Li(C2H3N)(BF4) (P21/c): theory against experiment

### Volume
| source | value | notes |
|---|---|---|
| lab | 11.87 Å³/atom | 110 K, diffraction |
| r2SCAN+rVV10 | 10.78 Å³/atom | calculated |
| DFT (r2SCAN) | 11.54 Å³/atom | calculated |